| Crystal | Space group | measured | Functional | Remark | Result |
|---|---|---|---|---|---|
| Hf8B3C5 | I4/mmm | - | r²SCAN | - | mass density 12.18 g cm⁻³; average nearest-neighbor distance 2.335 angstrom; a 6.643 angstrom; unit-cell parameter c 9.397 angstrom; average distance from C to its 6 nearest neighbors 2.342 angstrom; average distance from B to its 6 nearest neighbors 2.360 angstrom |
| Mn2Al2SiGe | Imma | - | PBEsol | - | mass density 5.231 g cm⁻³; average nearest-neighbor distance 2.454 angstrom; a 5.399 angstrom; b 5.413 angstrom; unit-cell parameter c 11.50 angstrom; average distance from Ge to its 9 nearest neighbors 2.581 angstrom |
| TiMoGe₄ | Pmn2₁ | - | r²SCAN | - | mass density 7.416 g cm⁻³; average nearest-neighbor distance 2.603 angstrom; a 3.444 angstrom; b 6.454 angstrom; unit-cell parameter c 8.752 angstrom; average distance from Ti to its 9 nearest neighbors 2.721 angstrom |
| K2Sb2STe2Se | P1 | - | HSE06 | - | mass density 3.818 g cm⁻³; average nearest-neighbor distance 2.779 angstrom; a 6.676 angstrom; b 6.853 angstrom; unit-cell parameter c 7.417 angstrom; average distance from Se to its 2 nearest neighbors 2.673 angstrom |
| TaNb₃Au₈ | Immm | - | r²SCAN | - | mass density 16.39 g cm⁻³; average nearest-neighbor distance 2.703 angstrom; a 4.657 angstrom; b 8.069 angstrom; unit-cell parameter c 10.97 angstrom; average distance from Nb to its 14 nearest neighbors 2.979 angstrom |
| Cu₈Au | Immm | - | r²SCAN | - | mass density 10.60 g cm⁻³; average nearest-neighbor distance 2.498 angstrom; a 2.624 angstrom; b 7.795 angstrom; unit-cell parameter c 10.80 angstrom; average distance from Cu to its 12 nearest neighbors 2.584 angstrom |
| CoRuAg₃Cu₃ | P2/m | - | PBEsol | - | mass density 10.30 g cm⁻³; average nearest-neighbor distance 2.615 angstrom; a 4.654 angstrom; b 2.652 angstrom; unit-cell parameter c 17.67 angstrom; ∠(a, c) of the conventional cell 94.99 deg |
| V₁₄PdIr | Pm3̄m | - | r²SCAN | - | mass density 7.903 g cm⁻³; average nearest-neighbor distance 2.570 angstrom; a 5.968 angstrom; average distance from Ir to its 8 nearest neighbors 2.556 angstrom; average distance from Pd to its 8 nearest neighbors 2.613 angstrom |
| AgAuHgO4 | P-1 | - | r²SCAN | - | mass density 10.31 g cm⁻³; average nearest-neighbor distance 2.059 angstrom; a 5.992 angstrom; b 5.997 angstrom; unit-cell parameter c 6.621 angstrom; average distance from Ag to its 4 nearest neighbors 2.011 angstrom |
| Hf₆Ga₂N | P3̄m1 | - | r²SCAN | - | mass density 12.50 g cm⁻³; average nearest-neighbor distance 2.392 angstrom; a 6.123 angstrom; unit-cell parameter c 5.009 angstrom; average distance from Ga to its 12 nearest neighbors 3.055 angstrom |
| Hf₄Zr₄Ir₄Co₃Ni | P4̄3m | - | r²SCAN | not the ground state | mass density 12.67 g cm⁻³; average nearest-neighbor distance 2.806 angstrom; a 6.487 angstrom; average distance from Co to its 8 nearest neighbors 2.811 angstrom; average distance from Ni to its 8 nearest neighbors 2.803 angstrom |
| TaMo₂Se₃S₃ | Cm | - | r2SCAN+D3(BJ) | - | mass density 6.613 g cm⁻³; average nearest-neighbor distance 2.450 angstrom; a 17.13 angstrom; b 3.300 angstrom; unit-cell parameter c 6.527 angstrom; ∠(a, c) of the conventional cell 106.1 deg |
| Pd3Au3InSb | Pm | - | PBEsol | - | mass density 14.00 g cm⁻³; average nearest-neighbor distance 2.797 angstrom; a 5.685 angstrom; b 4.751 angstrom; unit-cell parameter c 5.700 angstrom; ∠(a, c) of the conventional cell 117.9 deg |
| Mg₈Ga₂SnPb | I4/mmm | - | r²SCAN | - | mass density 3.779 g cm⁻³; average nearest-neighbor distance 2.827 angstrom; a 6.580 angstrom; unit-cell parameter c 13.39 angstrom; average distance from Sn to its 8 nearest neighbors 2.918 angstrom; average distance from Pb to its 8 nearest neighbors 2.937 angstrom |
| HfIr3 | Pm-3m | - | r²SCAN | - | mass density 20.47 g cm⁻³; average nearest-neighbor distance 2.787 angstrom; average distance from Hf to its 12 nearest neighbors 2.788 angstrom |
| BaSrNH | Cm | - | PBEsol | - | mass density 4.890 g cm⁻³; average nearest-neighbor distance 2.614 angstrom; a 6.563 angstrom; b 11.29 angstrom; unit-cell parameter c 6.597 angstrom; ∠(a, c) of the conventional cell 90.70 deg |
| Sr₂SiO₄ | Fddd | Sr2SiO4 (orthorhombic, Pnma): density = 4.5 g/cm³ (298 K) | HSE06 | - | mass density 4.171 g cm⁻³; average nearest-neighbor distance 1.883 angstrom; a 6.419 angstrom; b 10.23 angstrom; unit-cell parameter c 12.96 angstrom; average distance from Si to its 4 nearest neighbors 1.644 angstrom |
| Ag₂Cu₄BiAsSe₈ | Amm2 | - | r²SCAN | - | mass density 6.020 g cm⁻³; average nearest-neighbor distance 2.445 angstrom; a 8.225 angstrom; b 8.229 angstrom; unit-cell parameter c 11.29 angstrom; average distance from As to its 4 nearest neighbors 2.459 angstrom |
| CsPrCdSe3 | Cmcm | density = 5.318 g/cm³ (orthorhombic, 153 K, calculated from X-ray cell), a = 4.356, b = 15.747, c = 11.348 Å (153 K, diffraction, on the paper's own axes) | PBEsol | - | mass density 5.400 g cm⁻³; average nearest-neighbor distance 2.833 angstrom; a 4.336 angstrom; b 15.77 angstrom; unit-cell parameter c 11.21 angstrom; nearest-neighbor distance averaged over Se atoms 2.622 angstrom |
| CdBe2Se2S | Cc | - | HSE06 | - | mass density 4.608 g cm⁻³; average nearest-neighbor distance 2.233 angstrom; a 6.596 angstrom; b 11.43 angstrom; unit-cell parameter c 6.438 angstrom; ∠(a, c) of the conventional cell 108.0 deg |
| Bi₃GaS₃TeSe₂ | Pm | - | r2SCAN+rVV10 | - | mass density 6.372 g cm⁻³; average nearest-neighbor distance 2.619 angstrom; a 6.916 angstrom; b 4.041 angstrom; unit-cell parameter c 10.41 angstrom; ∠(a, c) of the conventional cell 105.0 deg |
| Cd4ZnHgS6 | Cm | - | r²SCAN | - | mass density 5.136 g cm⁻³; average nearest-neighbor distance 2.459 angstrom; a 7.101 angstrom; b 12.33 angstrom; unit-cell parameter c 7.106 angstrom; ∠(a, c) of the conventional cell 109.3 deg |
| Hf₃Cr₃As₂P | P6̄ | - | r²SCAN | - | mass density 10.76 g cm⁻³; average nearest-neighbor distance 2.521 angstrom; a 6.726 angstrom; unit-cell parameter c 3.436 angstrom; average distance from P to its 6 nearest neighbors 2.572 angstrom; average distance from As to its 6 nearest neighbors 2.536 angstrom |
| InGa3As2Sb2 | Fmm2 | - | PBEsol | - | mass density 5.530 g cm⁻³; average nearest-neighbor distance 2.544 angstrom; a 8.463 angstrom; b 8.494 angstrom; unit-cell parameter c 11.99 angstrom; average distance from Ga to its 4 nearest neighbors 2.562 angstrom |